First-principles data

* Sc2TiSi in I-4, #82: r²SCAN (remark: the magnetic order is undecided) magnetization M 0.0 μB per atom
* SrHf2CoP4 in C2/m: r²SCAN ΔE_f -1.1 eV atom⁻¹
* AgGeSb2 in R-3m, #166: r²SCAN+rVV10 ΔE_f 0.2 eV atom⁻¹
* iron(III) antimonate in I41md, #109: r²SCAN+U mean atomic volume 11 Å³/atom
* Cs2CaTe2 in Ibam, #72: r²SCAN G-modulus 4 GPa, modulus of elasticity 12 GPa
* Sr2TaP2 in Ibam, #72, spin-restricted: r²SCAN ΔE_f -0.9 eV atom⁻¹
* AgSbTe in Pnma, #62: r²SCAN+rVV10 mean atomic volume 33 Å³/atom
* La2Fe3CoGe4 in C222, #21: r²SCAN ρ 7.28 g cm⁻³, atomisation energy per atom 4.67 eV atom⁻¹, electronic DOS g(E_F) 0.424 per eV per atom
* Cs10Rb2TiPb5Sn3S4 in P1, #1, start: r²SCAN: G0W0@r²SCAN minimum direct gap from r²SCAN-based G₀W₀ 1.94 eV, minimum direct gap minus fundamental gap from G0W0 on top of r2SCAN 0.21 eV
* Ir2OS3 in Pnma, #62: r²SCAN+rVV10 ΔE_f -0.6 eV atom⁻¹
* Hf2NbO6 in P21/c, #14: r²SCAN mean atomic volume 11 Å³/atom
* MnGa in P21, #4: r²SCAN ΔE_f -0.1 eV atom⁻¹
* Rb3Fe2GaO6 in P21, #4: r²SCAN G-modulus 22 GPa, modulus of elasticity 60 GPa
* ordered NiSb0.25As0.75 in Cmcm, #63: GGA-PBEsol G-modulus 50 GPa, modulus of elasticity 135 GPa
* Ti2GeO3 in Imm2, #44: r²SCAN+U magnetization M 0.0 μB per atom
* CrP2N5 in P-1, #2: r²SCAN+rVV10 magnetization M 0.0 μB per atom
* GeS4 in P21, #4: r²SCAN+rVV10 ΔE_f -0.2 eV atom⁻¹
* TiGe3 in I4/mmm, #139: r²SCAN ρ 6.01 g cm⁻³, energy above the convex hull of competing phases 208 meV per atom, atomisation energy per atom 4.20 eV atom⁻¹, electronic DOS g(E_F) 0.52 per eV per atom
* Cu3Sc5S4 in R-3m, (01-18) surface: r²SCAN surface energy 0.7 J m-2
* In2AlAsP2 in P1: r²SCAN+rVV10 ΔE_f -0.5 eV atom⁻¹
* CaV3O8 in C2/m, #12: HSE calculated direct gap E_g^dir 2.65 eV, ρ 3.31 g cm⁻³, energy above the convex hull of competing phases 18 meV per atom
* chalcopyrite zinc germanium nitride: r²SCAN mean atomic volume 11 Å³/atom; vs measured: ZnGeN2 (Pna21): volume 11.40 Å³/atom (diffraction)
* Bi2GaSnTe6 in Cm, #8: r²SCAN+rVV10 ρ 6.71 g cm⁻³, energy above the convex hull of competing phases 81 meV per atom, atomisation energy per atom 2.88 eV atom⁻¹, electronic DOS g(E_F) 0.36 per eV per atom
* ZnRh2SiS6 in I41/amd, #141: r²SCAN+rVV10 mean atomic volume 18 Å³/atom